| Formula | Space group | System | Functional | Remark | Result | measured |
|---|---|---|---|---|---|---|
| AlFeCo2 | Fm-3m | Zn substituting for Co, 1 of 16 replaced | HSE06 | doubtful: it includes the strain energy of another functional's geometry | substitution energy -0.20 eV | - |
| MnFeCo5 | P2/m | - | HSE06 | doubtful: it includes the strain energy of another functional's geometry | energy of mixing from Mn2Co5 and Fe2Co5 in the R-3m structure -3.847 meV/atom | - |
| ordered ZnS0.25Te0.75(100) | I-42m | 14.7 Å thick layer | PBEsol | - | calculated band gap 0.80 eV | - |
| Au4Pd2Ti(100) | C2/m | 13.5 Å thick layer | mBEEF | - | work function 4.92 eV | - |
| AgPd4(10-11) | R-3m | 7.1 Å thick layer | r2SCAN | - | density of states within about 0.2 eV of the Fermi level 1.666 states/eV per atom | - |
| BiInCuCo | Pmc21 | - | PET-OMat-S (machine-learned potential) | - | bulk modulus 71 GPa | - |
| Fe5Rh | C2/m | (100) surface, 8.6 Å film | r2SCAN+rVV10 | - | net magnetic moment 2.64 μB per atom | - |
| ordered InSe0.5S0.5 | P63mc | - | rVV10 | - | shear modulus (Hill average) 14.65 GPa; Young's modulus (Hill average) 37.77 GPa; elastic constant C11 64.83 GPa; elastic constant C12 23.25 GPa; elastic constant C13 15.78 GPa | - |
| MgPtGa3 | I4mm | Li substituting for Mg, 11.1% Li | r2SCAN | - | density of states within about 0.4 eV of the Fermi level 0.321 states/eV per atom | - |
| Hg3BeS4 | P-43m | - | PBEsol | - | volume 21.9 Å³ per atom | - |
| Au2RhSc | P4/mmm | Zr substituting for Sc, 1 of 8 replaced | PBEsol | - | density of states within about 0.4 eV of the Fermi level 0.252 states/eV per atom | - |
| Sn2CdPbSe4 | P2/m | neutral missing Sn atom (site 2 of 2), calculated in a cell of 32 atoms | r2SCAN | - | mean outward shift of the defect site's first shell of neighbours 0.005 Å; largest shift of a host atom 0.263 Å | - |
| palmierite-type strontium orthovanadate | - | - | LAK | doubtful: it includes the strain energy of another functional's geometry | formation energy -3.21 eV per atom | - |
| Bi2Sb2S3Te3 | - | neutral missing Te atom (6-fold site) in a sheet, pure-element reservoirs, 20-atom supercell | HSE06 | doubtful: it includes the strain energy of another functional's geometry | formation energy 1.45 eV | - |
| RhBa2 | P-3m1 | neutral native Rh interstitial, calculated in a cell of 36 atoms | HSEsol | doubtful: the cells may differ in a second way, such as a distortion that only some of them made, so their differences needn't come from the stated change | density of states within about 0.4 eV of the Fermi level 0.538 states/eV per atom | - |
| ZrS2 | R-3m | sheet, 2 layers | N12 | - | hole mass (harmonic mean over directions) 0.287 m_e | - |
| chromium dinitride (CrN2) | P-6m2 | - | r2SCAN | - | lattice constant a 2.707 Å; lattice constant c 3.678 Å | - |
| CoNbP | P31m | neutral missing P atom (9-fold site), pure-element reservoirs, 27-atom supercell | r2SCAN | - | formation energy 2.44 eV | - |
| chalcopyrite CuBS2 | - | Hg substituting for B, 1 of 10 replaced | HSE06 | - | calculated widest gap near the Fermi level 2.877 eV; calculated gap between filled and empty levels 0.000 eV | CuBS2 (I-42d): optical gap 3.61 eV (at an unstated temperature, by diffuse reflectance, on a powder) |
| Al3InP3As(010) | Cm | 9.9 Å thick layer | PBEsol | - | surface energy 0.86 J/m² | - |
| Pt3Ge2Si2 | P-1 | Sb substituting for Ge, 1 of 10 replaced | HSE06 | - | substitution energy 0.33 eV | - |
| anti-ThCr2Si2-type BiGd2O2 | - | F substituting for O, 25% F doping | HSE06 | - | net spin moment of the cell 28.08 μB; largest spin moment on one atom 6.925 μB | - |
| AuCo2Sc4 | - | (0001) film, ca. 14 Å thick, in the ordered crystal's own setting, outermost Sc sites occupied by Y | PBEsol | - | mean distance to the nearest neighbour 2.684 Å; height between the outermost atoms 13.09 Å; distance from a replaced site to the nearest atom of the rest of the film 2.894 Å | - |
| RbNiBr3 | P63/mmc | - | SevenNet-l3i5 (machine-learned potential) | not the ground state | volume 30.2 Å³ per atom | volume 28.40 Å³/atom (diffraction) |